[optB88-vdW] Fe2NiSn (space group F-43m): electronic density of states near the Fermi level (within about 0.2 eV) = 0.777 states/eV per atom, mean carrier speed at the Fermi energy = 3.350 10⁵ m/s, spin polarization near EF = -44.16 %, highest spin magnetic moment among all atomic sites = 2.686 μB
[HISS] NbMoB2 (space group Pmc21): electronic density of states near the Fermi level (within about 0.2 eV) = 0.313 states/eV per atom
[hybrid DFT (HSE06)] Ag7Sn (space group Fm-3m), under biaxial strain of +1.5% in the (111) plane, other dimensions fixed: electronic density of states near the Fermi level (within about 0.2 eV) = 0.266 states/eV per atom, E(ε) − E(0) = 4.645 meV/atom, average in-plane stress (tensile positive) = 2.564 GPa
[DFT-PBEsol] BaSrNi4 (space group Immm) (remark: doubtful: the average over energy may be far from the value at the Fermi level itself, and can even change the other way): electronic density of states near the Fermi level (within about 0.2 eV) = 1.279 states/eV per atom
[hybrid DFT (HSE06)] La2Ni3Ga (space group P-6m2): electronic density of states near the Fermi level (within about 0.2 eV) = 0.569 states/eV per atom
[DFT (r2SCAN)] titanium cobalt antimonide (space group P4/nmm): electronic density of states near the Fermi level (within about 0.2 eV) = 0.472 states/eV per atom
[WC] NbTiCN (space group P-6m2), constrained to the NbMoCN lattice: electronic density of states near the Fermi level (within about 0.2 eV) = 0.408 states/eV per atom
[hybrid DFT (HSE06)] NbPt4 (space group I4/m): electronic density of states near the Fermi level (within about 0.2 eV) = 0.706 states/eV per atom
[MS2] ZrAgZn2 (space group F-43m): electronic density of states near the Fermi level (within about 0.2 eV) = 0.357 states/eV per atom, mean carrier speed at the Fermi energy = 6.512 10⁵ m/s
[DFT (r2SCAN)] Zr2AgCu (space group P4mm), constrained to the Ti2AgCu lattice: electronic density of states near the Fermi level (within about 0.2 eV) = 0.483 states/eV per atom, mean carrier speed at the Fermi energy = 5.598 10⁵ m/s, isotropically averaged Drude plasma energy = 5.443 eV, basal-plane Drude plasma energy ħω_p = 5.529 eV, c-axis unscreened plasma energy = 5.269 eV, mean ρ0 × λ over crystal directions = 10.43 10⁻¹⁶ Ω m²
[rev-vdW-DF2] diplatinum silicide (space group I4/mmm): electronic density of states near the Fermi level (within about 0.2 eV) = 0.256 states/eV per atom, mean carrier speed at the Fermi energy = 10.29 10⁵ m/s
[HSE12s] WZrS2Se2 (space group P3m1), -0.8% biaxial strain in the (0001) plane: electronic density of states near the Fermi level (within about 0.2 eV) = 0.191 states/eV per atom
[DFT-PBEsol] Sc2ZnAl3 (space group R-3m): electronic density of states near the Fermi level (within about 0.2 eV) = 0.736 states/eV per atom, Hill-averaged shear modulus GH = 69.57 GPa, Hill Young's modulus EH = 166.8 GPa, elastic stiffness constant C11 = 187.3 GPa, elastic stiffness constant C12 = 45.22 GPa, elastic stiffness constant C13 = 44.06 GPa
[DFT (r2SCAN)] AgAl (space group Cmcm): electronic density of states near the Fermi level (within about 0.2 eV) = 0.231 states/eV per atom, isotropically averaged Drude plasma energy = 7.745 eV, mean ρ0 × λ over crystal directions = 10.56 10⁻¹⁶ Ω m²
[WC] TiBiS2 (space group P-6m2): electronic density of states near the Fermi level (within about 0.2 eV) = 0.761 states/eV per atom, mean carrier speed at the Fermi energy = 3.977 10⁵ m/s, spin polarization near EF = -2.36 %, highest spin magnetic moment among all atomic sites = 0.122 μB
[r2SCAN+SOC] HfGa7 (space group Fm-3m): electronic density of states near the Fermi level (within about 0.2 eV) = 0.438 states/eV per atom
[r2SCAN+rVV10] Sc4In2O (space group I4/mmm): electronic density of states near the Fermi level (within about 0.2 eV) = 0.466 states/eV per atom
[rSCAN] Ti3InZn2 (space group P4/mmm): electronic density of states near the Fermi level (within about 0.2 eV) = 1.009 states/eV per atom
[hybrid DFT (HSE06)] CuAuSn (space group I4/mmm): electronic density of states near the Fermi level (within about 0.2 eV) = 0.252 states/eV per atom
[SCAN] Heusler TiCo2Ge, (110)-plane biaxial strain: -1%: electronic density of states near the Fermi level (within about 0.2 eV) = 0.202 states/eV per atom, mean carrier speed at the Fermi energy = 4.428 10⁵ m/s, spin polarization near EF = 99.99 %, highest spin magnetic moment among all atomic sites = 1.174 μB
[DFT (LDA)] Mg2AuCu (space group Fm-3m): electronic density of states near the Fermi level (within about 0.2 eV) = 0.273 states/eV per atom, mean carrier speed at the Fermi energy = 12.14 10⁵ m/s, Hill-averaged shear modulus GH = 34.65 GPa, Hill Young's modulus EH = 92.75 GPa, elastic stiffness constant C11 = 111.1 GPa, elastic stiffness constant C12 = 87.86 GPa
[r2SCAN+SOC] LaGa6Zn (space group P4/mmm): electronic density of states near the Fermi level (within about 0.2 eV) = 0.309 states/eV per atom
[HISS+SOC] L12 Pt3Sn (space group Pm-3m), -0.5% biaxial strain in the (111) plane: electronic density of states near the Fermi level (within about 0.2 eV) = 0.258 states/eV per atom, mean carrier speed at the Fermi energy = 2.914 10⁵ m/s, E(ε) − E(0) = 0.894 meV/atom, average in-plane stress (tensile positive) = -1.781 GPa
[r2SCAN+rVV10] iron monoboride (space group Cmcm), under biaxial strain of +2.4% in the (001) plane, other dimensions fixed: electronic density of states near the Fermi level (within about 0.2 eV) = 0.480 states/eV per atom, mean carrier speed at the Fermi energy = 3.658 10⁵ m/s, spin polarization near EF = -48.53 %, highest spin magnetic moment among all atomic sites = 2.149 μB, E(ε) − E(0) = 16.91 meV/atom, average in-plane stress (tensile positive) = 13.11 GPa; vs lab value: unstrained FeB (Pnma): ordered moment 1.1 μB (for Fe, 4 K, magnetisation)
[r2SCAN-L] VCuN (space group P4/nmm), P = 12 GPa: electronic density of states near the Fermi level (within about 0.2 eV) = 0.538 states/eV per atom
[rev-vdW-DF2] BaRh2O6 (space group P-31m), constrained to the CaRh2O6 lattice: electronic density of states near the Fermi level (within about 0.2 eV) = 0.601 states/eV per atom
[AM05] NbPt3 (space group Pm-3m), constrained to the NbIr3 lattice: electronic density of states near the Fermi level (within about 0.2 eV) = 1.284 states/eV per atom, mean carrier speed at the Fermi energy = 2.663 10⁵ m/s
[DFT (r2SCAN)] W2Mo4RuCu (space group Pmmm): electronic density of states near the Fermi level (within about 0.2 eV) = 1.052 states/eV per atom
[OFR2] CoPd (space group P4/mmm): electronic density of states near the Fermi level (within about 0.2 eV) = 0.943 states/eV per atom, mean carrier speed at the Fermi energy = 3.756 10⁵ m/s, spin polarization near EF = -69.26 %, highest spin magnetic moment among all atomic sites = 1.946 μB; vs lab value: CoPd (alloy, Fm-3m): ordered moment 2 μB (for Co, neutron diffuse scattering)
[DFT-PBEsol] ZrTi2VGe2 (space group P4mm): electronic density of states near the Fermi level (within about 0.2 eV) = 0.900 states/eV per atom, Hill-averaged shear modulus GH = 53.16 GPa, Hill Young's modulus EH = 141.9 GPa, elastic stiffness constant C11 = 176.3 GPa, elastic stiffness constant C12 = 142.5 GPa, elastic stiffness constant C13 = 93.11 GPa
[DFT-PBEsol] Ti5Al (space group Cmmm): electronic density of states near the Fermi level (within about 0.2 eV) = 1.263 states/eV per atom
[WC] TaWGe2Si2 (space group Cmmm): electronic density of states near the Fermi level (within about 0.2 eV) = 0.252 states/eV per atom